Calculated properties

TlBiCr₂O₈ (P-3)
functional: r²SCAN
bulk modulus K: 15 GPa

La4CoSi (P-1)
functional: r²SCAN
bulk modulus K: 37 GPa

CoRhZnAl (F-43m)
functional: r²SCAN
bulk modulus K: 169 GPa

Au₂GeTe (R-3m)
functional: r²SCAN
bulk modulus K: 91 GPa

YMnCrO6 (P-31c)
functional: r2SCAN+U
bulk modulus K: 173 GPa

LaPd6As4 (P-6m2)
functional: r²SCAN
bulk modulus K: 133 GPa

RhAu₂Zn (P4/mmm)
functional: r²SCAN
bulk modulus K: 173 GPa

In3GaBi (P21/m)
functional: r2SCAN+rVV10
bulk modulus K: 39 GPa

BaWO₄ (P2₁/m)
functional: r²SCAN
bulk modulus K: 58 GPa
measured: BaWO4 (scheelite, I41/a): bulk modulus 57 GPa (powder x-ray diffraction under pressure)

La₃Ru₄Ge₄ (I-43m)
functional: r²SCAN
bulk modulus K: 129 GPa

BaPd₄BiAs₂ (P4/mmm)
functional: r²SCAN
bulk modulus K: 73 GPa

Sc₄BiPSe₂ (P2/m)
functional: r²SCAN
bulk modulus K: 81 GPa

Sr₂PdSn₂O₈ (C2/m)
functional: r²SCAN
bulk modulus K: 113 GPa

TiNiAu₂ (Pmmn)
functional: r²SCAN
bulk modulus K: 175 GPa

Ni6InP (R-3m)
functional: r²SCAN
bulk modulus K: 182 GPa

Heusler LiAg2Sn (Fm-3m)
functional: r²SCAN
bulk modulus K: 69 GPa

Ca2Ga (Pnma)
functional: r²SCAN
bulk modulus K: 31 GPa

CaSeO₄ (I4₁/amd)
functional: r²SCAN
bulk modulus K: 76 GPa

FeCo₄Ni₈ (C2/m)
functional: r²SCAN
bulk modulus K: 215 GPa

LaYGaSi (Amm2)
functional: r²SCAN
bulk modulus K: 69 GPa

BaZnPF (P4/nmm)
functional: r²SCAN
bulk modulus K: 60 GPa

VNi₄Cu₃ (I4/mmm)
functional: r²SCAN
bulk modulus K: 203 GPa

Sr6ScAl(BO3)6 (R-3)
functional: r²SCAN
bulk modulus K: 99 GPa

YFe₂In (Pmma)
functional: r²SCAN
bulk modulus K: 84 GPa